Mn₂Fe₃Ni₇ (space group Fmmm, #69) by DFT (PBEsol) (remark: doubtful: it relaxed to a cell whose proportions differ from the given one's by over 8%) => formation energy per atom -0.01 eV per atom
Co₄HfZrSi₄ (space group Cmmm, #65) by DFT (PBE) => formation energy per atom -0.79 eV per atom
indium monotelluride (InTe) (space group P6₃/mmc, #194) by PET-OMAD-S (machine-learned potential) (remark: doubtful: it includes the strain energy of another functional's geometry) => formation energy per atom -0.28 eV per atom [measured: InTe (I4/mcm): formation enthalpy -71.2 kJ/mol, or -0.369 eV/atom (298.15 K, direct synthesis in a calorimetric bomb)]
HfGeZr₂O₈ (space group P4̄2m, #111) by SevenNet-0 (machine-learned potential) => formation energy per atom -2.99 eV per atom
Y₂Pd₂Pb (space group P4/mbm, #127) by vdW-DF-cx => formation energy per atom -0.88 eV per atom
TiGeSb (space group P4/nmm) by DFT (PBE) (remark: doubtful: it includes the strain energy of another functional's geometry) => formation energy per atom -0.39 eV per atom
LaNi₂SiGe (space group I4mm, #107) by DFT (PBEsol) => formation energy per atom -0.77 eV per atom
Ga₂ScAlO₆ (space group R3, #146) by DFT (PBE) (remark: doubtful: it includes the strain energy of another functional's geometry) => formation energy per atom -2.49 eV per atom